## ζ′-Au<sub>5</sub>Sn
r²SCAN results
lattice constant a (hexagonal axes): 5.135 Å
lattice constant c (hexagonal axes): 14.495 Å

## vacancy-compensated Be-doped wurtzite GaN (Be on 12.5% of cation sites, vacancies on 4.17% of N sites), no applied stress, one SQS realization with cell contents Ga<sub>42</sub>Be<sub>6</sub>N<sub>46</sub>
LDA results
remark: not checked against measurements
lattice constant a: 3.127 Å
lattice constant c: 5.095 Å

## Y-doped wurtzite AlN with Y on 33.3% of cation sites, (0001) film, +3% epitaxial strain, one Al<sub>32</sub>Y<sub>16</sub>N<sub>48</sub> SQS supercell
PBEsol results
remark: not checked against measurements
lattice constant a: 3.451 Å
lattice constant c: 4.974 Å

## cubic zinc-blende Ga<sub>0.75</sub>Sc<sub>0.25</sub>N with 16.7% of the cations substituted by In, no applied stress, one SQS realization with cell contents Ga<sub>28</sub>Sc<sub>12</sub>In<sub>8</sub>N<sub>48</sub>
r²SCAN+rVV10 results
remark: not checked against measurements
lattice constant a: 4.663 Å

## ZrO<sub>2</sub>:Ce (Pca2₁, Ce on 6.25% of cation sites), (001) film, -1% epitaxial strain, one Zr<sub>30</sub>Ce<sub>2</sub>O<sub>64</sub> SQS supercell
LDA results
remark: not checked against measurements
lattice constant a: 5.177 Å
lattice constant b: 4.993 Å
lattice constant c: 5.097 Å

## perovskite CaTiO3 with 1 Ga for Ti and 1 F for O in 8 formula units, lowest arrangement found, stress-free, space group P1, pseudocubic axes a ≤ b ≤ c
r²SCAN+rVV10 results
remark: not checked against measurements
lattice constant a: 3.793 Å
lattice constant b: 3.805 Å
lattice constant c: 3.834 Å
volume per formula unit: 55.32 Å³
mean bond angle at the anions that join octahedra: 153.8 degrees
largest deviation of a cell angle from 90°: 1.0 degrees

## Re (P6<sub>3</sub>/mmc)
r²SCAN results
lattice constant a: 2.765 Å
lattice constant c: 4.474 Å

## wurtzite-structure ZnO with an overall cation-site Mg fraction of 25% and the dopants placed only in every other basal plane, Zn<sub>36</sub>Mg<sub>12</sub>O<sub>48</sub> cell at its equilibrium lattice parameters
HSE06 results
remark: not checked against measurements
lattice constant a: 3.255 Å
lattice constant c: 5.188 Å

## CaCoSi (P4/nmm)
r²SCAN results
remark: without dispersion, so weakly bound layers or chains may lie too far apart
lattice constant a: 3.866 Å
lattice constant c: 7.670 Å
measured: a = 3.977, c = 7.089 Å (X-ray diffraction)

## wurtzite Al0.75Sc0.25N with Be on 6.25% of the cation sites and compensating vacancies on 2.08% of the N sites, stress-free, one quasi-random Al33Sc12Be3N47 cell
LDA results
remark: not checked against measurements
lattice constant a: 3.194 Å
lattice constant c: 4.947 Å

## polar o-Hf<sub>0.5</sub>Zr<sub>0.5</sub>O<sub>2</sub> with 3.12% of the cations replaced by Ba and 1.56% of the O sites left vacant as compensation, (001) film, +2% epitaxial strain, one Zr<sub>16</sub>Hf<sub>15</sub>BaO<sub>63</sub> SQS supercell
r²SCAN+rVV10 results
remark: not checked against measurements
lattice constant a: 5.377 Å
lattice constant b: 5.143 Å
lattice constant c: 5.034 Å

## rs-Ga<sub>0.75</sub>Sc<sub>0.25</sub>N with 4.17 cation% Lu, no applied stress, one SQS realization with cell contents Ga<sub>34</sub>Sc<sub>12</sub>Lu<sub>2</sub>N<sub>48</sub>
r²SCAN+rVV10 results
remark: not checked against measurements
lattice constant a: 4.316 Å

## Ti<sub>2</sub>InC MAX phase
r²SCAN results
lattice constant a: 3.1316 Å
lattice constant c: 14.1413 Å
measured: a = 3.13, c = 14.06 Å (MAX phase)

## ZrO<sub>2</sub>:Ge (Pca2₁, Ge on 6.25% of cation sites), (001) film, +1% epitaxial strain, one Zr<sub>30</sub>Ge<sub>2</sub>O<sub>64</sub> SQS supercell
r²SCAN+rVV10 results
remark: not checked against measurements
lattice constant a: 5.349 Å
lattice constant b: 5.093 Å
lattice constant c: 5.040 Å

## wurtzite GaN with 16.7% Mg and 16.7% Ge on the cation sublattice, no applied stress, one SQS realization with cell contents Ga<sub>32</sub>Mg<sub>8</sub>Ge<sub>8</sub>N<sub>48</sub>
PBEsol results
remark: not checked against measurements
lattice constant a: 3.204 Å
lattice constant c: 5.197 Å

## layered hexagonal (held flat) AlN with Sc on 33.3% of the cation sites, with the dopants filling adjacent basal planes in turn, stress-free, Al32Sc16N48 cell
r²SCAN+rVV10 results
lattice constant a: 3.465 Å
lattice constant c: 4.217 Å

## ZrO<sub>2</sub> (polar orthorhombic, No. 29) doped with Al and W on 6.25% and 3.12% of the cation sites respectively, no applied stress, one SQS realization with cell contents Zr<sub>29</sub>Al<sub>2</sub>WO<sub>64</sub>
r²SCAN+rVV10 results
remark: not checked against measurements
lattice constant a: 5.297 Å
lattice constant b: 5.031 Å
lattice constant c: 5.068 Å

## layered hexagonal GaN co-doped with 8.33 cat% Zn and 8.33 cat% Ti, held flat, no applied stress, one SQS realization with cell contents Ga<sub>40</sub>Zn<sub>4</sub>Ti<sub>4</sub>N<sub>48</sub>
PBEsol results
remark: not checked against measurements
lattice constant a: 3.323 Å
lattice constant c: 4.687 Å

## Er-doped wurtzite AlN with Er on 25% of cation sites, no applied stress, one SQS realization with cell contents Al<sub>36</sub>Er<sub>12</sub>N<sub>48</sub>
LDA results
remark: not checked against measurements
lattice constant a: 3.254 Å
lattice constant c: 5.058 Å

## Lu-doped wurtzite Ga<sub>0.75</sub>Sc<sub>0.25</sub>N with Lu on 16.7% of cation sites, no applied stress, one SQS realization with cell contents Ga<sub>28</sub>Sc<sub>12</sub>Lu<sub>8</sub>N<sub>48</sub>
LDA results
remark: not checked against measurements
lattice constant a: 3.340 Å
lattice constant c: 5.126 Å

## TaN (P-6m2), WC-type
PBEsol results
lattice constant a: 2.925 Å
lattice constant c: 2.872 Å

## cubic zinc-blende Zn<sub>0.67</sub>Mg<sub>0.33</sub>O with 8.33% of the cations substituted by Be, no applied stress, one SQS realization with cell contents Zn<sub>28</sub>Mg<sub>16</sub>Be<sub>4</sub>O<sub>48</sub>
PBEsol results
remark: not checked against measurements
lattice constant a: 4.488 Å

## B-doped wurtzite GaN with B on 16.7% of cation sites, (0001) film, +3% epitaxial strain, one Ga<sub>40</sub>B<sub>8</sub>N<sub>48</sub> SQS supercell
r²SCAN results
remark: not checked against measurements
lattice constant a: 3.169 Å
lattice constant c: 4.959 Å

## rs-Al<sub>0.75</sub>Sc<sub>0.25</sub>N with 12.5% Ge and 4.17% charge-compensating vacancies on the cation sites, no applied stress, one SQS realization with cell contents Al<sub>28</sub>Sc<sub>12</sub>Ge<sub>6</sub>N<sub>48</sub>
r²SCAN+rVV10 results
remark: not checked against measurements
lattice constant a: 4.188 Å

## CaZrO<sub>3</sub> (perovskite), (110)-oriented film under -2% biaxial strain, Pnma phase, pseudocubic axes with a ≤ b
r²SCAN+rVV10 results
remark: not checked against measurements
lattice constant a: 4.011 Å
lattice constant b: 4.011 Å
lattice constant c: 3.919 Å
volume per formula unit: 62.98 Å³
mean bond angle at the anions that join octahedra: 144.3 degrees
largest deviation of a cell angle from 90°: 2.6 degrees

## rs-GaN with 16.7 cation% Lu, no applied stress, one SQS realization with cell contents Ga<sub>40</sub>Lu<sub>8</sub>N<sub>48</sub>
r²SCAN results
remark: not checked against measurements
lattice constant a: 4.331 Å

## wurtzite AlN with 16.7% Ca and 16.7% Ti on the cation sublattice, (0001) film, 0% epitaxial strain, one Al<sub>32</sub>Ca<sub>8</sub>Ti<sub>8</sub>N<sub>48</sub> SQS supercell
PBEsol results
remark: not checked against measurements
lattice constant a: 3.255 Å
lattice constant c: 5.090 Å

## layered hexagonal (held flat) AlN with Ca on 16.7% of the cation sites and Si on 16.7% of the cation sites, stress-free, one quasi-random Al32Ca8Si8N48 cell
r²SCAN results
remark: not checked against measurements
lattice constant a: 3.371 Å
lattice constant c: 4.298 Å

## cubic TiC
PBEsol results
lattice constant a: 4.293 Å
measured: a = 4.31 Å (fcc, 298 K)

## polar orthorhombic (Pca21) ZrO2 with Mg on 3.12% of the cation sites and compensating vacancies on 1.56% of the O sites, (001) film at +1% biaxial strain, one quasi-random Zr31MgO63 cell
r²SCAN+rVV10 results
remark: not checked against measurements
lattice constant a: 5.314 Å
lattice constant b: 5.109 Å
lattice constant c: 5.064 Å

## layered hexagonal (held flat) AlN with Zn on 25% of the cation sites and Ti on 25% of the cation sites, stress-free, one quasi-random Al24Zn12Ti12N48 cell
PBEsol results
remark: not checked against measurements
lattice constant a: 3.374 Å
lattice constant c: 4.271 Å

## cubic rocksalt (B1) AlN with magnesium and vanadium substituting 33.3% and 16.7% of the cations, respectively, no applied stress, one SQS realization with cell contents Al<sub>24</sub>Mg<sub>16</sub>V<sub>8</sub>N<sub>48</sub>
PBEsol results
remark: not checked against measurements
lattice constant a: 4.155 Å